ZrO2 (Pca21)
functional: DFT-HSE06
calculated widest gap near the Fermi level: 5.498 eV
calculated gap between filled and empty levels: 5.498 eV
lab value: ZrO2 (phase not stated): band gap 5.8 eV (gate oxide)

NbS3-I (P-1), Ge substituting for S (site 4 of 6), 1 in 24
functional: r²SCAN+SOC
calculated widest gap near the Fermi level: 0.406 eV
calculated gap between filled and empty levels: 0.406 eV
lab value: undoped NbS3 (P-1): band gap 1.0 eV (photoconduction edge)

AsBrHg3S4 (P63mc, #186), point defect Ga_Hg, 1 out of 12
functional: DFT-r2SCAN
calculated widest gap near the Fermi level: 1.670 eV
calculated gap between filled and empty levels: 0.000 eV
lab value: undoped AsBrHg3S4 (P63mc): band gap 2.43 eV (optical absorption)

AlAs3Ga4P2 (Imm2, #44), point defect Bi_As (site 2 of 3), 1 out of 15
functional: HLE16
calculated widest gap near the Fermi level: 1.280 eV
calculated gap between filled and empty levels: 1.280 eV

ZnGeO3 (Pnma), Sn substituting for Zn, 1 in 8
functional: DFT-PBEsol
calculated widest gap near the Fermi level: 1.318 eV
calculated gap between filled and empty levels: 0.280 eV

Ag2GeS3 (Cmc21, #36), point defect Cd_Ag, x_Cd = 8.33%
functional: DFT-HSE06
calculated widest gap near the Fermi level: 1.317 eV
calculated gap between filled and empty levels: 0.000 eV
lab value: undoped Ag2GeS3 (Cmc21): band gap 1.98 eV (optical absorption edge)

CdPb5Se3Te3 (Pmm2, #25)
functional: DFT-HSE06
calculated widest gap near the Fermi level: 0.873 eV
calculated gap between filled and empty levels: 0.873 eV

InO4V-V, point defect Pb_In, 1 out of 4
functional: DFT-HSE06
calculated widest gap near the Fermi level: 1.574 eV
calculated gap between filled and empty levels: 0.000 eV

Al2As3In2P (Amm2, #38), point defect Sn_As (site 1 of 2), 1 out of 12
functional: TASK
calculated widest gap near the Fermi level: 0.811 eV
calculated gap between filled and empty levels: 0.000 eV

Pb5SnS5Se (Pm), neutral Pb vacancy (site 5 of 5), 24-atom cell
functional: DFT (LDA)
calculated widest gap near the Fermi level: 0.302 eV
calculated gap between filled and empty levels: 0.000 eV

Ba3SSe2 (C2/c, #15), point defect As_S, 1 out of 6
functional: DFT-PBEsol
calculated widest gap near the Fermi level: 1.179 eV
calculated gap between filled and empty levels: 0.000 eV

Ba3NiO4 (R-3c), Si substituting for O (next to 1 Ni), 6.25% Si
functional: HISS
calculated widest gap near the Fermi level: 1.768 eV
calculated gap between filled and empty levels: 1.768 eV
net spin moment of the cell: 8 μB
largest spin moment on one atom: 1.575 μB

Tl3TaS4 (I-43m), Nb substituting for Ta, 1 in 4
functional: DD-r²SCANH
calculated widest gap near the Fermi level: 3.604 eV
calculated gap between filled and empty levels: 3.604 eV
lab value: undoped Tl3TaS4 (I-43m): optical gap 2.6 eV (optical transmittance edge)

Ca3Al2As4 (C2/c), Ga substituting for Al, 1 in 8
functional: DFT-HSE06
calculated widest gap near the Fermi level: 1.693 eV
calculated gap between filled and empty levels: 1.693 eV

Ag2CdSiS4 (Pmn21)
functional: OFR2
calculated widest gap near the Fermi level: 1.138 eV
calculated gap between filled and empty levels: 1.138 eV
lab value: band gap 2.56 eV (powder, diffuse reflectance)

MgZnO2 (P4/nmm)
functional: DFT-HSE06
calculated widest gap near the Fermi level: 3.848 eV
calculated gap between filled and empty levels: 3.848 eV
lab value: Mg0.5Zn0.5O (alloy): band gap 4.5 eV (film)